formula, space group, case, functional, remark, calculated band-gap energy [eV], expt.
PbZn3S4, P-43m, -, evGW0@PBEsol, -, 1.83, -
In2GaAs3, Imm2, -, HSE06, -, 0.56, -
Lu2SiS, R-3m, -, WC, -, 0.00, -
CaPtN, P42/mmc, +3% biaxial strain in the (110) plane, mTASK, -, 0.00, -
MnCo2Ga3, P4/mmm, -, HSEsol, doubtful: the cell isn't fully relaxed, 0.00, -
Na2MgHgF6, R3, +1% uniaxial strain along [1-100], PBEsol, -, 2.96, -
Rb2LiMoF6, Fm-3m, fixed K2LiMoF6 cell, MS0, -, 2.96, -
CdIn2S4, I-4, fixed CdGa2S4 cell, LAK, -, 2.43, "unstrained CdIn2S4 (Fd-3m): band gap 2.35 eV (single crystal, room-temperature optical absorption)"